ZrTi3MoN5 (R3m) (-0.8% biaxial strain in the (0001) plane) was studied in PBEsol, where its out-of-plane strain ε$_{⊥}$ for the (0001) orientation equals 0.689 %. TaNbC$_{2}$ (No. 123) (+1.5% uniaxial strain parallel to [110]) was studied in PBEsol, where its average DOS within approximately ±0.2 eV of the Fermi level equals 0.333 states/eV per atom, its average v$_{F}$ equals 8.613 10⁵ m/s, its energy difference ΔE with respect to the unstrained lattice equals 4.210 meV/atom and its σ (uniaxial, tension positive) equals 8.692 GPa. SrCaTi$_{2}$O$_{6}$ (No. 121) was studied in r2SCAN, where its average volume per atom equals 11.5 Å³/atom. Within PET-MAD-S 1.6 (machine-learned potential), a sheet of SnSeTe is found to have a formation energy per atom of 0.03 eV atom⁻¹. A sheet of InGaSSe (+0.5% biaxial strain in its plane) was studied in r2SCAN, where its electron effective mass equals 0.22 m0. Hg (No. 191) (-0.8% uniaxial strain parallel to [0001]) was studied in r2SCAN, where its energy difference ΔE with respect to the unstrained lattice equals 0.246 meV/atom, its σ (uniaxial, tension positive) equals -0.194 GPa and its average v$_{F}$ equals 10.68 10⁵ m/s. MnFe4 (I4/mmm) was studied in PET-OMat-S (machine-learned potential) (remark: without LO-TO splitting), where its highest optical phonon frequency at Γ equals 230 cm-1. Within r2SCAN, TaSi$_{5}$C$_{3}$Ge$_{3}$ (No. 8) is found to have an average volume per atom of 15.1 Å³/atom. Ba2BiNbO6 (Amm2) was studied in HSE06@PBE, where its theoretical direct band gap equals 1.772 eV. In the lab, Ba2BiNbO6 (double perovskite, R-3) shows a smallest direct gap of 3.24 eV (film, UV-vis transmission and reflection). Within HSE06@PBE, K$_{2}$BiCPO$_{7}$ (No. 11) (uniaxially strained by +4.5% along [100], zero transverse strain) is found to have a theoretical bandgap energy of 5.37 eV. Within PBEsol, a sheet of HfZrS4 is found to have a theoretical direct band gap of 1.037 eV. Within MACE-MPA-0 (machine-learned potential), MnAl$_{2}$O$_{4}$ spinel is found to have an average volume per atom of 10.2 Å³/atom. double perovskite Sr$_{2}$AlSbO$_{6}$ was studied in GW (G0W0 from PBE), where its theoretical direct band gap equals 4.310 eV. Within PBEsol, W$_{3}$CrO$_{12}$ (No. 123) is found to have an average DOS within approximately ±0.4 eV of the Fermi level of 0.294 states/eV per atom. Within PET-MAD-S 1.6 (machine-learned potential), NbMoN$_{2}$ (No. 164) ((0001) biaxial strain, ε = +1%) is found to have an average volume per atom of 10.6 Å³/atom. Within LDA, sinoite (Si$_{2}$N$_{2}$O) (4 GPa) is found to have a theoretical bandgap energy of 5.84 eV. Ca$_{2}$Sb (No. 139) was studied in PET-MAD-S 1.6 (machine-learned potential), where its bulk modulus B equals 40 GPa. dhcp Al (No. 194) was studied in MEAM (force field), where its average volume per atom equals 16.6 Å³/atom. Experiment gives Al (Fm-3m) a volume of 16.60 Å³/atom (diffraction). half-Heusler ZrCoSb (No. 216) was studied in TASK, where its theoretical bandgap energy equals 1.36 eV. In$_{2}$GaAlP$_{4}$ (No. 160) (+2.4% uniaxial strain parallel to [11-20]) was studied in PBE, where its length of lattice vector a equals 4.052 Å, its cell length c equals 39.63 Å, its mass per unit volume equals 3.920 g/cc, its mean nearest-neighbour distance equals 2.431 Å, its min. In–1NN distance equals 2.529 Å and its maximum first-shell bond length around indium equals 2.583 Å. Within GFN1-xTB (tight binding), SiC (No. 51) is found to have an average DOS within approximately ±0.2 eV of the Fermi level of 0.201 states/eV per atom. LiCdH$_{2}$ (No. 123) was studied in r2SCAN, where its average DOS within approximately ±0.2 eV of the Fermi level equals 0.168 states/eV per atom and its average v$_{F}$ equals 8.987 10⁵ m/s. willemite-II Si$_{3}$N$_{4}$ ((001) biaxial strain, ε = +1%) was studied in HSE06@PBE, where its theoretical bandgap energy equals 5.42 eV. In experiments on unstrained Si3N4 (amorphous), the band gap is 5.0 eV (approximate value). rhombohedral Bi (R-3m) (at 3 GPa) was studied in PBE, where its volume change equals -7.845 %.